Crystal  Symmetry  experimental value  Theory  Remark  Result
Ba₂SrBiO₆  P2₁/c  -  r²SCAN  -  volume scaling exponent of the magnetic moment 0.20; modulus of hydrostatic compression 90.9 GPa
ScCo₆Ge₄  P-6m2  -  r²SCAN  -  volume scaling exponent of the magnetic moment 4.34; modulus of hydrostatic compression 152 GPa
Sr₃Fe₂GaO₉  P-3m1  -  r²SCAN+U  -  volume scaling exponent of the magnetic moment 0.75; modulus of hydrostatic compression 152 GPa
Co₄Zn₅  I4/mmm  -  r²SCAN  -  volume scaling exponent of the magnetic moment 0.67; modulus of hydrostatic compression 137 GPa
NbCo₄Ni  F-43m  -  r²SCAN  -  volume scaling exponent of the magnetic moment 1.21; modulus of hydrostatic compression 201 GPa
Ta₃Fe  Pm-3n  -  r²SCAN  -  volume scaling exponent of the magnetic moment 2.13; modulus of hydrostatic compression 193 GPa
Ta₆Mn₅Co  Immm  -  r²SCAN  -  volume scaling exponent of the magnetic moment 0.78; modulus of hydrostatic compression 246 GPa
Cu3(SeO3)2F2  C2/m  -  r²SCAN+rVV10  -  volume scaling exponent of the magnetic moment 0.01; modulus of hydrostatic compression 50.5 GPa
Zr₃Co₂In₃  P-62m  -  r²SCAN  -  volume scaling exponent of the magnetic moment 1.76; modulus of hydrostatic compression 114 GPa
Cr₂Pd₃Pt₃  Pmmm  -  r²SCAN  -  volume scaling exponent of the magnetic moment 0.63; modulus of hydrostatic compression 198 GPa
HfZr₃Mn₈  R3m  -  r²SCAN  -  volume scaling exponent of the magnetic moment 1.43; modulus of hydrostatic compression 78.1 GPa
TiFeRhIn  F-43m  -  r²SCAN  -  volume scaling exponent of the magnetic moment 1.80; modulus of hydrostatic compression 149 GPa
KV₄O₁₀  Cmcm  -  r²SCAN+U  -  volume scaling exponent of the magnetic moment 0.23; modulus of hydrostatic compression 51.2 GPa
La6Fe13Sn  I4/mcm  -  r²SCAN  -  volume scaling exponent of the magnetic moment 0.58; modulus of hydrostatic compression 63.4 GPa
Ca₂MnRuO₆  P2₁/c  -  r²SCAN+U  -  volume scaling exponent of the magnetic moment 1.27; modulus of hydrostatic compression 145 GPa
ErFe₆Ga₆  Immm  -  r²SCAN  4f moments left out  volume scaling exponent of the magnetic moment 1.13; modulus of hydrostatic compression 125 GPa
Pd4Cu  I4/mmm  -  r²SCAN  -  volume scaling exponent of the magnetic moment 2.02; modulus of hydrostatic compression 179 GPa
Hf₃Ru₄Sb  R-3m  -  r²SCAN  -  volume scaling exponent of the magnetic moment 2.94; modulus of hydrostatic compression 201 GPa
Sr₂CrPt₃As₄  P-4m2  -  r²SCAN  -  volume scaling exponent of the magnetic moment 0.58; modulus of hydrostatic compression 100 GPa
Cu₃Mn₄S₈  Cm  -  r²SCAN  -  volume scaling exponent of the magnetic moment 0.50; modulus of hydrostatic compression 65.9 GPa
iron platinum  I4₁/amd  FePt (P4/mmm): bulk modulus 208.1 GPa (293 K, electromagnetic acoustic resonance)  r²SCAN  -  volume scaling exponent of the magnetic moment 0.48; modulus of hydrostatic compression 209 GPa
YPd₃O₆  Cmmm  -  r²SCAN  -  volume scaling exponent of the magnetic moment -0.37; modulus of hydrostatic compression 194 GPa
LaScSi  P4/nmm  -  r²SCAN  -  volume scaling exponent of the magnetic moment 0.47; modulus of hydrostatic compression 64.7 GPa
La₄FeRu₃As₄O₄  P-42m  -  r²SCAN  -  volume scaling exponent of the magnetic moment 1.20; modulus of hydrostatic compression 96.4 GPa
Ba₄Y₂Cu₆NiO₁₅  Cm  -  r²SCAN+U  -  volume scaling exponent of the magnetic moment 0.47; modulus of hydrostatic compression 121 GPa
V₃Sb₂  C2/m  -  r²SCAN  -  volume scaling exponent of the magnetic moment 4.24; modulus of hydrostatic compression 61.2 GPa
Co₃Ni₄Pt₂  C2/m  -  r²SCAN  -  volume scaling exponent of the magnetic moment 0.51; modulus of hydrostatic compression 219 GPa
PrCoSi  P4/nmm  -  r²SCAN  4f moments left out  volume scaling exponent of the magnetic moment 0.05
Ti₃Ni₂Ir  Cmmm  -  r²SCAN  -  volume scaling exponent of the magnetic moment 5.04; modulus of hydrostatic compression 189 GPa
La₈CoAu₂  C2/m  -  r²SCAN  -  volume scaling exponent of the magnetic moment 2.86; modulus of hydrostatic compression 26.1 GPa
BiMn₆O₈(PO₄)  F-43m  -  r²SCAN+U  -  volume scaling exponent of the magnetic moment 0.25; modulus of hydrostatic compression 161 GPa
BaPd₄F₁₂  Im-3m  -  r²SCAN  -  volume scaling exponent of the magnetic moment 1.11; modulus of hydrostatic compression 88.3 GPa